Sr2SnTiO6 [Fm-3m], +1.2% uniaxial strain along [110] by PET-OMAD-S+D3(BJ) (machine-learned potential) → atomic volume 12.4 Å3/atom
SnSi7C8 [P3m1] by GFN1-xTB (tight binding) → atomic volume 11.5 Å3/atom
GaAl4As5 [Cm] by GGA-PBEsol → atomic volume 22.9 Å3/atom
cadmoselite (CdSe) by r²SCAN → atomic volume 28.8 Å3/atom [experimental value: volume 28.05 Å³/atom (diffraction)]
Si2CGe [P3m1], (10-10) in-plane biaxial strain of +2% by GGA-PBE → atomic volume 15.9 Å3/atom
Ga5Sc3N8 [P3m1] by PET-OMat-S (machine-learned potential) → atomic volume 12.9 Å3/atom
AuFeC2O6 [R-3] by MACE-MPA-0 (machine-learned potential) (remark: not the ground state; doubtful: it relaxed to a cell whose proportions differ from the given one's by over 8%) → atomic volume 11.8 Å3/atom
YNbO4 [P-4m2] by PET-MAD-S 1.6 (machine-learned potential) → atomic volume 11.4 Å3/atom [experimental value: YNbO4 (C2/c): volume 12.22 Å³/atom (diffraction)]